Computed values

| Crystal | Symmetry | System | Method | Remark | Result | experiment |
|---|---|---|---|---|---|---|
| As2TeSeBr2 | Pm | - | rev-vdW-DF2 | - | calculated energy gap 0.96 eV | - |
| AlGa | Cmcm | - | DFT (LDA) | - | wavenumber of the lowest-lying optical phonon at the Brillouin zone centre (negative if imaginary) -55.15 cm⁻¹ | - |
| Zr2SnSSe5 | Cm | -0.8% biaxial strain parallel to (001) | BEEF-vdW | - | calculated energy gap 0.16 eV | - |
| CsKMoOF5 | Imm2 | +2% biaxial strain in the (010) plane | DFT (r2SCAN) | - | volume 19.9 Å³/atom | - |
| SbTeO | I4/mmm | - | sX-LDA | - | calculated energy gap 0.00 eV | - |
| NaZnCdInS4 | P1 | P1-ordered, unlike-pair fraction 80% | DFT (PBEsol) | doubtful: it relaxed to a cell whose proportions differ from the given one's by over 8% | volume 23.4 Å³/atom | - |
| Ti2TeSe | P-6m2 | on the lattice of Zr2TeSe | DFT (PBEsol) | - | near-Fermi-level density of states (DOS, window half-width ≈ 0.2 eV) 0.680 states/eV per atom; mean magnitude of the group velocity on the Fermi surface 2.222 10⁵ m/s | - |
| Na2Hg2AsP | P-4m2 | - | PET-OMAD-S (machine-learned potential) | - | wavenumber of the lowest-lying optical phonon at the Brillouin zone centre (negative if imaginary) 41.54 cm⁻¹ | - |
| CrPTe3 | C2/m | +1% biaxial strain in the (001) plane | rev-vdW-DF2 | - | volume 27.2 Å³/atom | - |
| Fe2Co5 | Immm | - | EAM (force field) | without LO-TO splitting | highest phonon wavenumber at q = 0 (without LO–TO splitting) 299 cm⁻¹ | - |
| Na2CdGeSe2Te2 | Fmm2 | - | SevenNet-0 (machine-learned potential) | - | wavenumber of the lowest-lying optical phonon at the Brillouin zone centre (negative if imaginary) -28.24 cm⁻¹ | - |
| Ga2TaSbO8 | Cmmm | 6 GPa | DFT (PBEsol) | - | calculated energy gap 1.67 eV | - |
| Mg2Hg3Te5 | I-4m2 | -0.8% biaxial strain parallel to (001) | SevenNet-0 (machine-learned potential) | - | total energy per atom referenced to zero strain 0.468 meV/atom; direction-averaged in-plane stress σ_ip (positive for tension) -0.263 GPa | - |
| Cs2InF5 | P4/mmm | -1.5% biaxial strain in the (001) plane | SevenNet-0 (machine-learned potential) | - | total energy per atom referenced to zero strain 1.022 meV/atom; direction-averaged in-plane stress σ_ip (positive for tension) -0.446 GPa | - |
| ZnHfSe3 | R-3 | 6 GPa | DFT (PBEsol) | - | electron effective mass 0.44 m_0 | - |
| AuCuBr6 | R-3 | -3% biaxial strain parallel to (0001) | DFT (r2SCAN) | - | volume 26.0 Å³/atom | - |
| Ca3PtPd8 | R-3m | - | PET-OMAD-S (machine-learned potential) | - | bulk modulus B_0 123 GPa | - |
| B2 RhMn | - | - | DFT (r2SCAN) | - | volume 13.8 Å³/atom | volume = 14.20 Å³/atom (diffraction) |
| SrNbS3 | Pm-3m | - | rSCAN | - | near-Fermi-level density of states (DOS, window half-width ≈ 0.2 eV) 0.274 states/eV per atom | - |
| ScRuIn5 | P4/mmm | - | DFT (r2SCAN) | - | elastic tensor component C33 119.2 GPa; elastic tensor component C44 42.10 GPa; ν_VRH 0.306; longitudinal wave speed c_L in a polycrystal 4.122 km s⁻¹; polycrystalline shear wave velocity 2.180 km s⁻¹; θ_D^el 259.5 K | - |
| Sc2Co3Ir3B4 | P6/mmm | sheared by +3.38% between the [1-100] and [0001] axes | CHGNet 0.3.0 (machine-learned potential) | - | total energy per atom referenced to zero strain 2.411 meV/atom; shear stress 2.114 GPa | - |
| BaCaAl4O8 | Pm | -0.75% biaxial strain parallel to (100) | hybrid DFT (HSE06) | - | calculated energy gap 6.06 eV | - |
| TaMo2W3Al2 | C2 | -0.5% biaxial strain parallel to (001) | rev-vdW-DF2 | - | near-Fermi-level density of states (DOS, window half-width ≈ 0.2 eV) 0.307 states/eV per atom | - |
| Zn6NPBi2 | Fm-3m | - | DFT (PBEsol) | - | enthalpy of formation 0.25 eV/atom | - |